Calculated properties

crystal & space group & system & expt. & method & remark & result \\
\hline
ZrRuRhGa & F$\bar{4}$3m & +3.38% [110]/[001] shear strain & - & SevenNet-l3i5 (machine-learned potential) & without LO-TO splitting & top optical phonon 189 cm⁻¹ \\
Li6Br2I3Cl & P1 & - & - & PET-OMat-S+D3(BJ) (machine-learned potential) & - & energy of formation -1.66 eV per atom \\
InGa$_5$P$_3$As$_3$ & P3m1 & - & - & MACE-MPA-0 (machine-learned potential) & - & elastic constant C44 30.45 GPa; Poisson's ratio (Hill average) 0.283; Vickers hardness (empirical estimate) 5.249 GPa; longitudinal speed of sound in a polycrystal 4.962 km/s; transverse speed of sound in a polycrystal 2.730 km/s; elastic Debye temperature 317.8 K \\
orthorhombic tridymite (SiO$_2$) & C222$_1$ & - & volume 15.08 Å³/atom (diffraction) & r2SCAN & - & volume 14.9 Å³ per atom \\
Bi$_2$In$_2$CoAg & F222, no. 22 & - & - & r2SCAN & without LO-TO splitting & top optical phonon 145 cm⁻¹ \\
luzonite-type In$_{0.25}$Ga$_{0.75}$N & - & - & - & LDA & doubtful: it includes the strain energy of another functional's geometry & energy of mixing from GaN and InN in the F-43m structure 30.35 meV/atom \\
1T-CrTe2 & P-3m1 & - & - & HSE06 & - & density of states within about 0.2 eV of the Fermi level 0.367 states/eV per atom; spin polarisation near the Fermi level 14.35 %; largest spin moment on one atom 3.329 μB \\
TiTaMo2 & Pmmm & - & - & PBEsol & - & energy of formation -0.07 eV per atom \\
YLuZnIn & I$\bar{4}$m2 & - & - & PBEsol & - & volume 23.0 Å³ per atom \\
Ti$_2$GaN & R3m & - & - & PBEsol & - & longitudinal speed of sound in a polycrystal 7.438 km/s; transverse speed of sound in a polycrystal 4.458 km/s; elastic Debye temperature 629.8 K \\
ordered Hf$_{0.5}$Zr$_{0.5}$AsS & Imm2 & - & - & r2SCAN+SOC & - & density of states within about 0.2 eV of the Fermi level 0.167 states/eV per atom \\
K$_2$TlVSe$_4$ & I$\bar{4}$2m & uniaxial [001] strain of -2% & - & r2SCAN & - & energy relative to the unstrained cell 2.060 meV/atom; uniaxial stress, positive in tension -1.097 GPa \\